{"compound": "ZrFe6Ge6", "space_group": "P6/mmm, no. 191", "system": "biaxial ε∥ = +2.4%, (11-20) plane", "method": "LDA (VWN)", "computed bandgap energy [eV]": 0.00}
{"compound": "Li5TaO5", "space_group": "C2/m, no. 12", "system": "[100] axis strained by +1.5%, remaining dimensions unchanged", "method": "PBE", "computed bandgap energy [eV]": 3.74}
{"compound": "AuSbSSe", "space_group": "R3m, no. 160", "system": "P = 2 GPa", "method": "HSE06@PBE", "computed bandgap energy [eV]": 1.03}
{"compound": "WMn3Co4P4", "space_group": "Pm, no. 6", "system": "+2.25% (100) biaxial strain, out-of-plane dimension fixed", "method": "PBEsol", "computed bandgap energy [eV]": 0.00}
{"compound": "M'-type YTaO4", "system": "+1% (100) biaxial strain, out-of-plane dimension fixed", "expt.": "YTaO4 (P2/c): optical gap = 5.1 eV (at an unstated temperature, from absorption and luminescence, on a powder)", "method": "HSE06@PBE", "computed bandgap energy [eV]": 5.95}
{"compound": "ScSbGe2Te2", "space_group": "P4mm", "method": "PBE", "computed bandgap energy [eV]": 0.00}
{"compound": "ordered Al0.75In0.25P", "space_group": "P-43m, no. 215", "system": "biaxial ε∥ = -0.5%, (001) plane", "method": "WC", "computed bandgap energy [eV]": 1.58}
{"compound": "cubic perovskite RbPbCl3", "system": "P = 0.5 GPa", "method": "HSE06@PBE", "computed bandgap energy [eV]": 2.52}